Computed values

Task: estimate the r²SCAN+rVV10 result for RhPoAt (space group C2/m).
Answer: E_f -0.22 eV per atom

Task: estimate the DFT (r2SCAN) result for NiRh₁₂Ir₃ (space group P4/mmm).
Answer: electronic density of states at the Fermi level N(EF) 1.11 per eV per atom

Q: What does r²SCAN+rVV10 give for Tl4Ce3YS8 (space group R-3m)?
A: The minimum yttrium–sulfur bond distance d_min is 2.77 angstrom, the minimum cerium–sulfur bond distance d_min is 2.84 angstrom and the minimum thallium–sulfur bond distance d_min is 3.22 angstrom.

Q: What does r²SCAN+U give for Mg₂CoF₆ (space group R3)?
A: The hole effective mass in the ab plane is 46 m0.

Task: estimate the r²SCAN+rVV10 result for In₂GaNpCl₆ (space group R3).
Answer: Nv at room temperature 7.7e+20 cm^-3, energy offset ΔE to the next same-spin valence band 0.09 eV and energy distance to the opposite-spin VBM 1.11 eV

Q: What does DFT (r2SCAN) give for MnFe6Ga6 (space group Immm)?
A: The magnetic moment is 1.31 μ_B/atom.

Q: What does DFT (r2SCAN) give for niobium dioxyfluoride (space group Amm2)?
A: The r2SCAN gap without SOC is 2.29 eV.
Experiment gives NbO2F (alloy, Pm-3m) a band gap of 3.29 eV (UV-vis diffuse reflectance).

Q: What does hybrid DFT (HSE06) give for Cs₃Ag₂HgF₉ (space group P-3m1)?
A: The theoretical lowest direct bandgap is 0.24 eV.